Computed values

1. Ta2NiPd11Al2 (I4/mmm): r²SCAN atomic volume 14.6 A^3/atom
2. CoCu3 (C2/m): MEAM (force field) atomic volume 11.8 A^3/atom
3. GaAlGe (F-43m): PBEsol atomic volume 19.9 A^3/atom
4. Pd3Pt3AlIn (C2/m): optB88-vdW atomic volume 15.9 A^3/atom
5. Y8Ir6CuAu (I4/mmm): r²SCAN atomic volume 20.5 A^3/atom
6. Ti2WSi2 (P4/mbm): AM05 atomic volume 14.3 A^3/atom
7. Ca7PbO4Po4 (I-42m): PBEsol atomic volume 23.9 A^3/atom
8. Ta8Se3S (I4mm): rev-vdW-DF2 atomic volume 18.5 A^3/atom
9. LuSb5TeO12 (P1): r2SCAN+D3(BJ) atomic volume 14.5 A^3/atom
10. Sb2SnSe5 (P1): SevenNet-l3i5+D3(BJ) (machine-learned potential) atomic volume 31.3 A^3/atom
11. La4Zn4Al3In (Pm): MACE-MPA-0 (machine-learned potential) atomic volume 24.1 A^3/atom
12. Mo2SSe3 (Pmc2_1): HSE06+D3 atomic volume 19.5 A^3/atom
13. ZrSnO4 (C2/c): rigid-ion Morse (force field) atomic volume 11.8 A^3/atom
14. Te (P3_121): rSCAN atomic volume 36.1 A^3/atom; vs experiment: volume 33.77 Å³/atom (diffraction)
15. NiPtSi4 (P4/mmm): r²SCAN atomic volume 14.5 A^3/atom
16. HfAuAl (P-6m2): PBEsol atomic volume 17.6 A^3/atom